{"formula": "3C-SrIrO3", "xc": "PBEsol", "bulk elastic modulus [GPa]": 192, "measured": "bulk modulus = 187.1 GPa"}
{"formula": "GaGeO3", "sg": "P-31m", "xc": "r²SCAN for the defects, against the other code's G0W0 band edges", "p-type pinning level above the G0W0 valence band edge [eV]": 3.01, "depth of the n-type pinning level below the G₀W₀ quasiparticle CBM [eV]": 0.76}
{"formula": "S4 Ta1 Zr1", "sg": "P2/m", "xc": "r²SCAN+rVV10", "enthalpy of formation [eV per atom]": -1.5}
{"formula": "MgGa2Se4", "sg": "R-3m", "case": "(0001) surface", "xc": "r²SCAN+rVV10", "γ_surf [J/m2]": 0.1}
{"formula": "As2 S5 Tl4", "sg": "Cm", "case": "(0 1 0) face", "xc": "r²SCAN+rVV10", "remark": "a learned potential puts a cut that couldn't be used 0.09 J/m² lower", "semilocal EA [eV]": 3.97, "semilocal ionization energy [eV]": 5.17}
{"formula": "Mg1 Pd14 Sn1", "sg": "P4/mmm", "case": "hydrogen interstitial", "xc": "r2SCAN", "binding energy E_b of one inserted H atom [eV]": 0.13, "partial atomic volume of a single added H atom [Å3]": 2.5, "Δμ_tot of the cell upon incorporation of a single H atom [μB]": 0.00}
{"formula": "Ba1 Pd1 Zn1", "sg": "P63/mmc", "case": "(10-12) face", "xc": "LDA", "work function Φ [eV]": 3.0}
{"formula": "LiTa3O8", "sg": "P21/c", "xc": "the study of doping limits (r²SCAN, against HSE06's band edges)", "E_C − E_F at the n-type doping limit [eV]": 0.21, "p-type doping limit relative to the valence band maximum [eV]": 2.23}
{"formula": "Ca24CrRu5O36", "sg": "P-3", "xc": "r2SCAN", "rigidity modulus [GPa]": 62, "modulus of elasticity [GPa]": 158}
{"formula": "Mo1 O6 Sc2", "sg": "P42/mnm", "xc": "r²SCAN+rVV10", "enthalpy of formation [eV per atom]": -3.1}
{"formula": "In1 La1 Ni1", "sg": "P-62m", "xc": "r²SCAN+rVV10", "surface energy of the most stable facet and termination [J/m2]": 1.02, "work function of the most stable termination of the lowest-energy surface [eV]": 3.22}
{"formula": "orthorhombic perovskite SrSnO3", "sg": "Pnma", "xc": "HSE06 (on a learned potential's structures, which DFT didn't relax again where its forces were small, with any size correction from that potential's own relaxations, and in HSE06's lattice)", "remark": "here with no correction for the supercell's size", "copper interstitial migration energy along the most favorable pathway (HSE06) [eV]": 0.949}
{"formula": "O3 Pd1 Sr2", "sg": "Immm", "xc": "G0W0 with spin-orbit coupling", "calculated E_g [eV]": 2.2}
{"formula": "Rb16K7CuRh8Cl48", "sg": "Cm", "xc": "PBEsol", "bulk elastic modulus [GPa]": 9}
{"formula": "Cu16 Ga15 Mo1 S8 Se24", "sg": "P1", "xc": "r2SCAN", "enthalpy of formation [eV per atom]": -0.6}
{"formula": "ZnAlAsSe", "sg": "R3m", "case": "Co on Al's site", "xc": "the study of a defect (r²SCAN, against HSE06's band edges)", "E_f(defect) at E_F = (E_V + E_C)/2 for the most favorable chemical potentials [eV]": 1.24}